First-principles data

Task: estimate the PBEsol result for MnCuNaSe2 (Cm) (-0.8% (001) biaxial strain).
Answer: atomic volume 19.8 Å3/atom

Q: What does r²SCAN give for BiCsSSe (R3m) (-1.6% (0001) biaxial strain)?
A: The atomic volume is 31.8 Å3/atom.

Q: What does r²SCAN give for Al2Sc4O (I4/mmm)?
A: The atomic volume is 19.5 Å3/atom.

Task: estimate the PBEsol result for Cu2Y2Cd (P4/mbm).
Answer: atomic volume 20.3 Å3/atom

Q: What does r2SCAN+D3(BJ) give for phosphine (Ama2)?
A: The atomic volume is 13.6 Å3/atom.

Q: What does r²SCAN give for Cu2Ge2PBi3 (C2)?
A: The atomic volume is 26.1 Å3/atom.

Task: estimate the r2SCAN+D3(BJ) result for C18H12N4 (P-1) (at a pressure of 1.5 GPa).
Answer: atomic volume 9.5 Å3/atom
As measured, C18H12N4 (P-1) at ambient pressure has a volume of 11.19 Å³/atom (295 K, diffraction).

Q: What does r²SCAN give for BaIn2B2O7 (Cmcm)?
A: The atomic volume is 14.1 Å3/atom.

Task: estimate the HSE06 result for ordered Mg0.2Cd0.8S0.8Te0.2 (R3m) (+1.2% [0001] uniaxial strain).
Answer: atomic volume 26.8 Å3/atom

Task: estimate the r²SCAN result for AlSiO3 (P-31m).
Answer: atomic volume 10.7 Å3/atom

Task: estimate the r2SCAN+rVV10 result for Au4MnTe4 (I-42m).
Answer: atomic volume 27.0 Å3/atom

Task: estimate the LDA result for ordered SrS0.25Se0.75 (Cmmm).
Answer: atomic volume 28.1 Å3/atom

Q: What does PET-MAD-S 1.6 (machine-learned potential) give for Zn2Li2Sr3As4 (P-3m1)?
A: The atomic volume is 23.2 Å3/atom.

Q: What does HSE06 give for AlZnNO (Pmc21)?
A: The atomic volume is 11.1 Å3/atom.

Q: What does r²SCAN give for BiAgNa2S4 (P2)?
A: The atomic volume is 21.8 Å3/atom.

Task: estimate the HSE06 result for Cu4Ni3Rh (I4/mmm) (at a pressure of 20 GPa).
Answer: atomic volume 10.8 Å3/atom

Q: What does PET-OMat-S (machine-learned potential) give for iron indium sulfide (I-4) (-1.5% (110) biaxial strain)?
A: The atomic volume is 24.3 Å3/atom.

Task: estimate the PBEsol result for ordered Sn0.6Ge0.1Si0.3 (R3m) (-1.5% (0001) biaxial strain).
Answer: atomic volume 28.1 Å3/atom

Task: estimate the PBEsol result for VBaAsO6 (P-31m).
Answer: atomic volume 13.6 Å3/atom

Q: What does HISS give for RuPd4PtSi3 (Amm2)?
A: The atomic volume is 13.9 Å3/atom.

Task: estimate the HSE06 result for SnSi8C (R3m) (-2.4% [11-20] uniaxial strain).
Answer: atomic volume 19.1 Å3/atom

Q: What does PBEsol give for Rh2FeTe4 (P-1)?
A: The atomic volume is 20.6 Å3/atom.

Q: What does r²SCAN give for Hg3Cd3S2Se4 (P3m1)?
A: The atomic volume is 28.1 Å3/atom.

Q: What does r²SCAN give for tin carbide (R3m)?
A: The atomic volume is 16.1 Å3/atom.

Q: What does LDA give for Fe2CoAlC (P4/mmm) (at 6 GPa) (remark: doubtful)?
A: The atomic volume is 9.5 Å3/atom.

Task: estimate the HSE06 result for Hf2CBi (P63/mmc).
Answer: atomic volume 18.1 Å3/atom

Q: What does rev-vdW-DF2 give for SbGaCl6 (C2)?
A: The atomic volume is 26.3 Å3/atom.
As measured, SbGaCl6 (P21/c) has a volume of 29.48 Å³/atom (diffraction).

Task: estimate the MACE-MPA-0 (machine-learned potential) result for Au2Ti (I4/mmm) (-1.5% (110) biaxial strain).
Answer: atomic volume 16.9 Å3/atom
In the lab, unstrained Au2Ti (I4/mmm) shows a volume of 16.74 Å³/atom (diffraction).

Q: What does PBEsol give for Hf2Mn3Fe (R-3m)?
A: The atomic volume is 13.5 Å3/atom.

Task: estimate the PBEsol result for Ti4CuAgPtNi (Pmm2).
Answer: atomic volume 14.5 Å3/atom

Task: estimate the MACE-MPA-0 (machine-learned potential) result for ordered Hf0.25Zr0.75O2 (P422).
Answer: atomic volume 11.5 Å3/atom

Task: estimate the vdW-DF3-opt1 result for Pt4Ru5 (I4/mmm) (+3% [110] uniaxial strain).
Answer: atomic volume 14.4 Å3/atom